DFT results

| Crystal | Symmetry | Case | Functional | Remark | Result | experiment |
|---|---|---|---|---|---|---|
| Al3As2Sb | C222 | - | SevenNet-l3i5 (machine-learned potential) | - | bulk modulus K 60 GPa | - |
| FeRhNi2 | F-43m | - | MACE-MPA-0 (machine-learned potential) | without LO-TO splitting | top zone-centre optical mode 201 1/cm | - |
| VTi2ZrN4 | P2/m | -2% biaxial strain in the (010) plane | DFT (PBEsol) | - | DOS near EF (about ±0.2 eV) 0.462 states/eV per atom; spin polarization near the Fermi level 1.28 %; largest on-site spin moment 0.370 μ_B; energy relative to the unstrained structure 14.59 meV/atom; mean in-plane stress σ∥ (positive = tensile) -11.98 GPa | - |
| InBiPBr | - | isolated sheet, strained +4% along both in-plane axes | DFT (PBE) | - | energy relative to the unstrained structure 18.46 meV/atom; mean normal membrane stress (tension positive) 1.924 N/m | - |
| wurtzite CdO | - | under biaxial strain of +2% in the (11-20) plane | r2SCAN meta-GGA | - | cell volume per atom 16.7 Å3/atom | unstrained CdO (Fm-3m): volume = 12.95 Å³/atom (diffraction) |
| monoclinic CuF2 | - | - | DFT (PBE) | not the ground state | cell volume per atom 12.0 Å3/atom | volume = 11.45 Å³/atom (diffraction) |
| YAlO3 | Pm-3m | in the unit cell of LaAlO3 | r2SCAN meta-GGA | - | Poisson's ratio (Voigt–Reuss–Hill average) 0.191; isotropic aggregate VP 7.918 km/s; transverse wave speed cT in a polycrystalline solid 4.892 km/s; θD from the mean sound velocity 725.3 K | unstrained YAlO3 (perovskite structure, Pnma): longitudinal speed of sound = 8.12 km/s (polycrystal), transverse speed of sound = 4.57 km/s (polycrystal) |
| Nb2S2TeSe | R3m | - | rev-vdW-DF2 | - | calculated VBM–CBM gap 0.00 eV | - |
| SnGeBi4Te8 | - | sheet, +2% uniaxial strain in its plane, at right angles to a shortest lattice vector, other dimensions held | DFT-LDA | doubtful | conduction band minimum below the vacuum level 5.25 eV | - |
| W4S5Se3 | Cm | Cm atomic arrangement with 45% mixed pairs | PBE+D3(BJ) | - | lattice parameter along the a axis 12.88 Å; b-axis lattice constant 6.406 Å; c-axis length 5.547 Å; mass density 8.582 g cm⁻³; nearest-neighbor distance averaged over all atoms 2.438 Å; β angle of the conventional unit cell 106.7 degrees | - |
| WS2 | - | isolated sheet, uniaxial strain of -0.5% parallel to the shortest primitive vector | DFT (PBE) | - | calculated smallest direct gap 1.882 eV | - |
| Au | - | - | SevenNet-l3i5 (machine-learned potential) | - | Hill shear modulus 9.85 GPa; polycrystalline Young's modulus (Hill) 28.86 GPa; stiffness matrix element C11 154.2 GPa; stiffness matrix element C12 131.5 GPa; stiffness matrix element C44 8.95 GPa | shear modulus = 27.8 GPa (298 K), Young's modulus = 79 GPa (fcc), C11 = 186 GPa (single crystal, 298 K, adiabatic), C12 = 163.8 GPa (fcc, single crystal, 298 K), C44 = 42.4 GPa (fcc, single crystal, 300 K) |
| CoNiSi4 | R-3m | under biaxial strain of +0.5% in the (10-10) plane | DFT (PBEsol) | - | c-axis length 18.58 Å; mass density 5.003 g cm⁻³; nearest-neighbor distance averaged over all atoms 2.294 Å; shortest Co–neighbor distance in the first coordination shell 2.283 Å; longest Co bond length in the first coordination shell 2.303 Å; perpendicular strain ε⊥ along the (10-10) normal -0.416 % | - |
| α-quartz SiO2 | P3221 | - | SevenNet-l3i5 (machine-learned potential) | - | cell volume per atom 13.4 Å3/atom | volume = 12.58 Å³/atom (298 K, diffraction) |
| Y2InAlN4 | P3m1 | - | DFT (PBEsol) | - | cell volume per atom 15.4 Å3/atom | - |
| rock-salt LaTe | Fm-3m | - | DFT (PBE) | - | cell volume per atom 34.1 Å3/atom | volume = 32.91 Å³/atom (diffraction) |
| HfSSe | P-3m1 | - | optB88-vdW | - | Hill shear modulus 24.65 GPa; polycrystalline Young's modulus (Hill) 60.50 GPa; stiffness matrix element C11 130.3 GPa; stiffness matrix element C12 26.06 GPa; stiffness matrix element C13 9.78 GPa | - |
| Zr3Si3P8 | P-6 | at p = 10 GPa | DFT (PBEsol) | - | volumetric change -10.43 % | - |
| cassiterite (SnO2) | - | under biaxial strain of +3% in the (001) plane | DFT (PBEsol) | without LO-TO splitting | top zone-centre optical mode 685 1/cm | unstrained SnO2 (rutile (cassiterite), P42/mnm): highest zone-centre phonon = 773 cm⁻¹ (Raman) |
| HfMoN2 | P-3m1 | under biaxial strain of -1% in the (10-10) plane | DFT (PBE) | - | c-axis length 5.737 Å; mass density 11.56 g cm⁻³; nearest-neighbor distance averaged over all atoms 2.220 Å; shortest N–neighbor distance in the first coordination shell 2.210 Å; longest N bond length in the first coordination shell 2.252 Å; perpendicular strain ε⊥ along the (10-10) normal 0.733 % | - |
| pyrite-type PtP2 | Pa-3 | -1.5% biaxial strain in the (001) plane | DFT (PBEsol) | without LO-TO splitting | top zone-centre optical mode 511 1/cm | - |
| Na2TaNbS6 | R3 | - | SevenNet-0 (machine-learned potential) | - | cell volume per atom 22.6 Å3/atom | - |
| Cd3ZnSe2Te2 | Cm | under uniaxial strain of -3% in the [001] direction | Stillinger-Weber (force field) | - | cell volume per atom 28.9 Å3/atom | - |
| ZnIn2O4 | Pnma | at 6 GPa | HSE06@PBE | - | calculated smallest direct gap 2.254 eV | - |
| 4H-ZnSe | - | - | GW (G₀W₀@PBE) | - | calculated VBM–CBM gap 2.35 eV | ZnSe (cubic, F-43m): band gap = 2.8 eV |
| CuWO3 | Pm-3m | - | DFT (PBE) | - | cell volume per atom 11.7 Å3/atom | - |
| GeC7 | P-43m | +1% biaxial strain in the (001) plane, other dimensions held | DFT (PBEsol) | - | hole eff. mass (directional harmonic avg.) 0.341 m_e; energy relative to the unstrained structure 3.616 meV/atom; mean in-plane stress σ∥ (positive = tensile) 8.153 GPa | - |
| CsCl-type LiPd | - | - | MACE-MPA-0 (machine-learned potential) | - | cell volume per atom 13.5 Å3/atom | volume = 13.19 Å³/atom (diffraction) |
| Zr3N4 | I-43d | - | HSE06@PBE | - | calculated VBM–CBM gap 2.74 eV | Zr3N4 (cubic Th3P4 type, I-43d): band gap = 1.6 eV (direct; spectroscopy combined with theory, soft X-ray spectroscopy) |
| vacancy-ordered double perovskite Cs2SnCl6 | - | under biaxial strain of +1% in the (001) plane | DFT (PBE) | - | total (electronic + ionic) dielectric constant 6.8 | - |
| BeCd3O4 | P3m1 | - | DFT (PBEsol) | - | mass density 6.204 g cm⁻³; nearest-neighbor distance averaged over all atoms 1.967 Å; lattice parameter along the a axis 3.318 Å; c-axis length 11.52 Å; average Cd-site bond length (4 nearest neighbors) 2.164 Å | - |
| TaMo5 | P2/m | under uniaxial strain of +3% in the [010] direction | DFT-LDA | - | DOS near EF (about ±0.2 eV) 0.513 states/eV per atom; energy relative to the unstrained structure 11.57 meV/atom; axial stress under uniaxial loading (tensile positive) 8.514 GPa | - |